DFT results

compound  symmetry  case  functional  remark  result  expt.
Ta2V3CN4  P3m1  -  PET-OMat-S (machine-learned potential)  -  atomic volume 9.7 A^3/atom  -
CuInSe2  Pmn21  +1% biaxial strain in the (010) plane  PBE  -  atomic volume 25.9 A^3/atom  unstrained CuInSe2 (I-42d): volume = 24.24 Å³/atom (diffraction)
AlGaP4Y2  Cm  -  HSE06@PBE  -  calculated Eg 1.58 eV  -
Ir2NiPtSi4  Pm  -1.2% biaxial strain in the (100) plane  PBEsol  -  maximum distance from Pt to its first-shell neighbors 2.890 Å; strain perpendicular to the (100) plane 0.892 %  -
GeZrO4  Cmmm  -  rigid-ion Morse (force field)  -  bulk modulus B 275 GPa  GeZrO4 (I41/a): bulk modulus = 238 GPa
HfO6Sn2Ti  Amm2  -  revPBE  -  effective mass of electrons 1.00 m_e  -
WSiC2  P-4m2  -  PBE  -  atomic volume 11.9 A^3/atom  -
Zn4Te3Se  P-43m  -  LDA  -  harmonic mean of the directional hole effective masses 0.180 m_e; polycrystalline shear modulus in the Voigt-Reuss-Hill approximation 26.61 GPa; Young's modulus (Voigt–Reuss–Hill average) 69.27 GPa; elastic stiffness c11 80.95 GPa; elastic stiffness c12 46.89 GPa  -
NbSiC2  P63mc  -  PW91  -  atomic volume 12.4 A^3/atom  -
CrS4V  P-6m2  on the lattice of MoCrS4  rVV10  -  calculated Eg 0.00 eV  -
S2Se2SnZr  -  free-standing 2D crystal, +1% uniaxial strain along a shortest lattice vector  PBE  -  E(ε) − E(0) 0.757 meV atom⁻¹; 2D uniaxial stress σ (positive in tension) 0.615 N/m  -
AgAu2Co  C2/m  +0.8% uniaxial strain along [100]  PET-OMat-S (machine-learned potential)  -  atomic volume 16.5 A^3/atom  -
beta-InSe  P63/mmc  -1.5% biaxial strain in the (0001) plane  PET-OMAD-S+D3(BJ) (machine-learned potential)  -  atomic volume 26.9 A^3/atom  -
ScAlO3  R3m  -  PBEsol  -  harmonic mean of the directional hole effective masses 0.866 m_e  -
CIn2Te  R3m  +0.75% uniaxial strain along [0001]  PBE  -  lattice parameter a 3.996 Å; c 22.21 Å; volumetric mass density 5.989 g/cm^3; mean nearest-neighbour distance 2.391 Å; shortest Te–neighbor distance in the first coordination shell 2.826 Å; maximum distance from Te to its first-shell neighbors 3.222 Å  -
CrNiSb  P-62m  +1% biaxial strain in the (0001) plane  PBEsol  -  maximum spin magnetic moment on a single atom 3.092 Bohr magnetons; E(ε) − E(0) 0.972 meV atom⁻¹; ⟨σ∥⟩ (tension positive) 1.210 GPa  -
IrLaSi3  I4mm  -2.25% biaxial strain in the (110) plane  PBEsol  -  atomic volume 17.3 A^3/atom  unstrained IrLaSi3 (I4mm): volume = 18.04 Å³/atom (diffraction)
CuFPSn  P4/mmm  -  r2SCAN  -  atomic volume 17.2 A^3/atom  -
Co2Fe2Mn  Fmmm  -2% biaxial strain in the (001) plane  PBEsol  -  average DOS within approximately ±0.2 eV of the Fermi level 1.364 states/eV per atom; spin polarisation near the Fermi level -17.02 %; maximum spin magnetic moment on a single atom 2.279 Bohr magnetons  -
BaHfO6SrTi  Pmm2  -  PBEsol  -  lattice parameter a 5.678 Å; b 5.684 Å; c 4.113 Å; volumetric mass density 6.847 g/cm^3; mean nearest-neighbour distance 2.109 Å  -
AgAl2Ni  R3m  -3% biaxial strain in the (0001) plane  PW91  -  average DOS within approximately ±0.2 eV of the Fermi level 0.458 states/eV per atom; average Fermi velocity 5.291 10⁵ m/s; ⟨σ∥⟩ (tension positive) -7.103 GPa  -
NbSSe  -  sheet, +1.5% uniaxial strain in its plane, at right angles to a shortest lattice vector, other dimensions held  GFN1-xTB (tight binding)  -  calculated Eg 0.00 eV  -
spinel LiO4V2  -  -0.75% biaxial strain in the (001) plane  r2SCAN  -  average DOS within approximately ±0.4 eV of the Fermi level 0.330 states/eV per atom; spin polarisation near the Fermi level 92.74 %; maximum spin magnetic moment on a single atom 1.425 Bohr magnetons; E(ε) − E(0) 1.007 meV atom⁻¹; ⟨σ∥⟩ (tension positive) -1.790 GPa  -
IrLi8O6  P63cm  -  MACE-MPA-0 (machine-learned potential)  -  lowest zone-centre optic mode frequency (negative when imaginary) -53.97 cm^-1  -
MoSi4Zr  P2  +1.6% uniaxial strain along [001]  revTPSS  -  calculated Eg 0.00 eV  -
CoCu2Ni  Imm2  -  PBEsol  -  calculated Eg 0.00 eV  -
C8HfSi7  Pm  -  PBEsol  without LO-TO splitting  top zone-centre optical mode 880 cm^-1  -
HfO8Ti3  Cm  -1% biaxial strain in the (100) plane  PBE  -  calculated Eg 2.79 eV  -
scandium mononitride (ScN)  P63/mmc  -  SCAN  -  atomic volume 13.3 A^3/atom  ScN (Fm-3m): volume = 11.46 Å³/atom (diffraction)
δ-niobium mononitride  -  on the lattice of HfN  PBEsol  doubtful  elastic stiffness c11 450.8 GPa; Voigt-Reuss-Hill Poisson ratio ν_VRH 0.297; longitudinal sound velocity vl (polycrystalline) 6.798 km s⁻¹  unstrained NbN (Fm-3m): C11 = 608 GPa (295 K, neutron scattering), Poisson's ratio = 0.26 (sound velocity); unstrained NbN (hexagonal epsilon-NbN, P63/mmc): longitudinal speed of sound = 8.77 km/s (ceramic, 300 K, ultrasonic interferometry)
Al2Re  P-3m1  -  SevenNet-l3i5 (machine-learned potential)  without LO-TO splitting  top zone-centre optical mode 377 cm^-1  -
In2Te5  I4/m  -  LDA  -  elastic stiffness c13 10.66 GPa; elastic stiffness c33 58.58 GPa; elastic stiffness c44 13.25 GPa; Voigt-Reuss-Hill Poisson ratio ν_VRH 0.213; longitudinal sound velocity vl (polycrystalline) 2.681 km s⁻¹; transverse sound velocity vt of the polycrystalline aggregate 1.620 km s⁻¹  -